Crystal & Symmetry & System & observed & Functional & Remark & Result \\
\hline
Sr$_3$SiO$_5$ & P4/ncc, tetragonal & Ag replacing Sr (AgSr) (6-fold site), 1 of 12 replaced & - & r2SCAN & - & lattice parameter along the a axis 6.923 angstrom; length of lattice vector c 10.81 angstrom; average nearest-neighbor distance at the 6-coordinate dopant site 2.540 angstrom; ΔV/V (per-atom volumes) -0.832 % \\
Pb$_4$BaTe$_5$ & Immm, orthorhombic & - & - & HSE06 & - & lattice parameter along the a axis 4.674 angstrom; b-axis length 6.631 angstrom; length of lattice vector c 23.49 angstrom; D$_{calc}$ 7.318 g/cm^3; mean distance to the closest neighbouring atom 3.251 angstrom; avg. distance from Te to its 6 NNs 3.316 angstrom \\
Ga$_4$CoIrSc$_2$ & Amm2, orthorhombic & - & - & r2SCAN & - & lattice parameter along the a axis 6.601 angstrom; b-axis length 4.080 angstrom; length of lattice vector c 9.533 angstrom; D$_{calc}$ 8.019 g/cm^3; mean distance to the closest neighbouring atom 2.519 angstrom; smallest interatomic separation 2.431 angstrom \\
W & Pm-3n & Sn substituting for W (14-fold site), 1 in 32 & - & r2SCAN & - & lattice parameter along the a axis 5.065 angstrom; average nearest-neighbor distance at the 14-coordinate dopant site 2.969 angstrom; ΔV/V (per-atom volumes) 0.657 % \\
TaHfScO$_6$ & P4$_2$nm, tetragonal & - & - & HSE06 & - & lattice parameter along the a axis 4.786 angstrom; length of lattice vector c 9.478 angstrom; D$_{calc}$ 7.655 g/cm^3; mean distance to the closest neighbouring atom 2.010 angstrom; smallest interatomic separation 1.982 angstrom \\
Mg$_2$CaN$_2$ & P$\bar{3}$m1, trigonal & As replacing N (AsN), 1 of 18 replaced & - & r2SCAN & - & lattice parameter along the a axis 3.578 angstrom; length of lattice vector c 6.145 angstrom; average nearest-neighbor distance at the 4-coordinate dopant site 2.470 angstrom; ΔV/V (per-atom volumes) 4.207 % \\
CuLa$_3$GeS$_7$ & P6$_3$, hexagonal & - & a = 10.293, c = 5.862 Å (296 K, diffraction) & r2SCAN & - & lattice parameter along the a axis 10.37 angstrom; length of lattice vector c 5.917 angstrom \\
Al$_4$GaSc$_3$N$_8$ & Cm, monoclinic & Sr replacing Sc (SrSc) (site 1 of 3), 1 of 6 replaced & - & HSE06 & - & lattice parameter along the a axis 21.39 angstrom; b-axis length 3.283 angstrom; length of lattice vector c 5.758 angstrom; average nearest-neighbor distance at the 4-coordinate dopant site 2.335 angstrom; ΔV/V (per-atom volumes) 2.720 % \\
V2GaC & P63/mmc & Mo substituting for V, 1 in 16 & - & r2SCAN & - & lattice parameter along the a axis 2.928 angstrom; length of lattice vector c 12.79 angstrom; average nearest-neighbor distance at the 3-coordinate dopant site 2.090 angstrom; ΔV/V (per-atom volumes) 0.837 % \\
Cs2Hg3Se4 & C2/m & Bi substituting for Hg (next to 4 Se), 1 in 12 & - & PBEsol & - & lattice parameter along the a axis 13.92 angstrom; b-axis length 14.50 angstrom; length of lattice vector c 6.537 angstrom; average nearest-neighbor distance at the 4-coordinate dopant site 2.816 angstrom; ΔV/V (per-atom volumes) 1.996 % \\
beta-PbO2 & P42/mnm & Fe substituting for Pb, 1 in 8 & - & r2SCAN & - & lattice parameter along the a axis 4.941 angstrom; length of lattice vector c 3.336 angstrom; average nearest-neighbor distance at the 6-coordinate dopant site 1.934 angstrom; ΔV/V (per-atom volumes) -4.294 % \\
Ba5Au2O8 & I4/mmm & Zn substituting for Au, 1 in 4 & - & r2SCAN & - & lattice parameter along the a axis 8.647 angstrom; length of lattice vector c 6.996 angstrom; average nearest-neighbor distance at the 4-coordinate dopant site 1.973 angstrom; ΔV/V (per-atom volumes) -0.573 % \\
NiCoMn$_2$ & I$\bar{4}$m2, tetragonal & - & - & PBEsol & doubtful & lattice parameter along the a axis 3.482 angstrom; length of lattice vector c 7.067 angstrom; D$_{calc}$ 8.818 g/cm^3; mean distance to the closest neighbouring atom 2.462 angstrom; smallest interatomic separation 2.462 angstrom \\
SnY$_3$C & R$\bar{3}$m, rhombohedral & - & - & r2SCAN & - & lattice parameter along the a axis 6.911 angstrom; length of lattice vector c 8.462 angstrom \\
SrY4Se5 & R-3m & Lu substituting for Y (site 2 of 2), 6.25% Lu & - & r2SCAN & - & lattice parameter along the a axis 4.135 angstrom; length of lattice vector c 50.51 angstrom; average nearest-neighbor distance at the 6-coordinate dopant site 2.841 angstrom; ΔV/V (per-atom volumes) -0.418 % \\
AlAgAu$_{14}$ & P4/mmm, tetragonal & - & - & r2SCAN & - & lattice parameter along the a axis 5.811 angstrom; length of lattice vector c 8.222 angstrom \\